CoRh4 (space group R-3m); r2SCAN; elongation ratio of the Wulff shape 1; equilibrium crystal shape (ECS) flatness 1.09; Wulff-shape surface energy Σγ_hkl A_hkl/ΣA_hkl 2.21 J m⁻²; E_f of a 5 nm nanoparticle 0.269 eV/atom; Wulff shape sphericity Ψ 0.93
CoNi7Ge8 (space group P-1, #2), (1-10) surface plane; r2SCAN; r2SCAN molecular adsorption energy of N2 -0.27 eV
La3Cu4Sn4 (space group Immm), (010) surface; r2SCAN; workfunction 4.0 eV
LaTa7O19 (space group P-6c2), neutral O vacancy, O-rich; r2SCAN; E_f 4.7 eV
Magnéli phase Ti8O15; r2SCAN (remark: the magnetic order is undecided); highest magnetic moment on any atom 0.31 μB; magnetic polarization J 0.05 T; magnitude of the spin polarisation P at the Fermi energy 89 %; FM stabilisation energy against the most favourable competing order -2 meV per magnetic atom
Zn16VW7O32 (space group C2, #5); r²SCANh; average volume per atom 13 Å^3/atom
CsNd2CuSe4 (space group Cmcm); r2SCAN; incompressibility 46 GPa
chalcopyrite ZnSiAs2, (110) surface plane; r2SCAN (remark: on (110), next to As and Si); r2SCAN energy of H2 fragments coadsorbed on neighboring sites -0.99 eV
SrLaMgRuO6 (space group Pc); r2SCAN; average volume per atom 12 Å^3/atom
SrNb4O6 (space group P4/mmm, #123), Sc interstitial (Sc_i); r2SCAN; change in total magnetic moment of the cell on adding one Sc atom 0.00 μB
CeMnSi2 (space group Cmcm, #63); r2SCAN; average volume per atom 19 Å^3/atom; vs experimental value: volume 18.06 Å³/atom (diffraction)
TiMoRe2 (space group Fm-3m, #225), (221) surface plane; r²SCAN+rVV10; workfunction 4.3 eV
GaAlO3 (space group Pna21); derived from a search for surface states (r²SCAN) (remark: may differ on a face or cut of like energy; a learned potential puts a cut that couldn't be used 0.25 J/m² lower); semilocal Eg(surface)/Eg(bulk) 73 %
Pt3CuAl (space group Cmmm, #65); r2SCAN; incompressibility 227 GPa
CaSnSiO5 (space group C2/c); r²SCAN+rVV10; net spin moment 0.0 μB per atom
Ti2InC (space group P6_3/mmc, #194); r²SCAN+rVV10; average volume per atom 15 Å^3/atom
Fe2CoB2 (space group P4/mbm), (201) surface, slab: large; r2SCAN; H adsorption energy (r2SCAN) -0.51 eV; S adsorption energy (r2SCAN) -1.81 eV; r2SCAN-calculated ΔΔE_ads(H − S) 1.30 eV
Fe2Co3Ga (space group P-3m1, #164), (01-11) surface plane; r2SCAN; surface energy 2.6 J m⁻²
CaAg8Cd3Si4Te8Se8 (space group C2, #5); r²SCAN+rVV10; density 5.53 g/cm^3; energy above the lowest-energy combination of other phases 85 meV per atom; crystal binding energy relative to isolated atoms 3.25 eV/atom
Ca4RuO6 (space group R-3c, #167); r2SCAN; formation energy per atom -2.7 eV/atom
Pd3Bi (space group Pmma, #51); r2SCAN; incompressibility 138 GPa
SmMo6Se4S4 (space group P1, #1); r2SCAN; formation energy per atom -1.0 eV/atom
SnSe (space group Pnma, #62); HSE06+D3; formation energy per atom -0.5 eV/atom; vs experimental value: formation enthalpy -21.7 kcal/mol (298 K, hot-zone calorimetry)
Ag2In2TeSe3 (space group C2, #5), (101) surface plane; r2SCAN; surface energy 0.3 J m⁻²
ScAl2CON (space group P6_3mc, #186); r2SCAN; theoretical band gap 1.4 eV
Ni2Si (space group Pnma, #62), temperature: 1200; PET-MAD; max(αa, αb, αc) − min(αa, αb, αc) for 300–1200 K (MD, universal ML potential) 13.6 ppm/°C
wurtzite CoO (space group P6_3mc, #186), transition: Néel; r²SCAN+U fit to orders; paramagnetic Curie temperature θp by total-energy mapping of magnetic orders -343 K; vs experimental value: CoO (MgO type, Fm-3m): Curie-Weiss temperature -330 K
Ti3Ru4Si (space group R-3m, #166); r2SCAN; incompressibility 247 GPa
HfZr2Ir (space group I-42m, #121); r2SCAN; density 11.15 g/cm^3; energy above the lowest-energy combination of other phases 33 meV per atom; crystal binding energy relative to isolated atoms 6.79 eV/atom; D(EF) 0.96 per eV per atom
Ir3S8 (space group R-3, #148); r2SCAN; density 7.53 g/cm^3; energy above the lowest-energy combination of other phases -13 meV per atom; crystal binding energy relative to isolated atoms 4.53 eV/atom
Pt2Al3 (space group P-3m1, #164), (01-11) surface plane; r2SCAN (remark: on (01−11), with the saddle 0.38 eV below the gas); energy barrier for dissociating gaseous H2S on the surface (r²SCAN) 0.00 eV
Hf3ZrN4 (space group R-3m); r2SCAN; net spin moment 0.0 μB per atom